Calculated properties

Formula & Symmetry & Method & Calculated density [g/cm3] & ⟨d$_{NN}$⟩ [Å] & Cell parameter a [Å] & c-axis length [Å] & Average distance from the V site to its 4 nearest neighbors [Å] & lab value \\
\hline
barium nickel vanadate & #148 & GGA-PBEsol & 5.055 & 1.852 & 4.941 & 22.59 & 1.730 & a = 5.029, c = 22.345 Å (diffraction) \\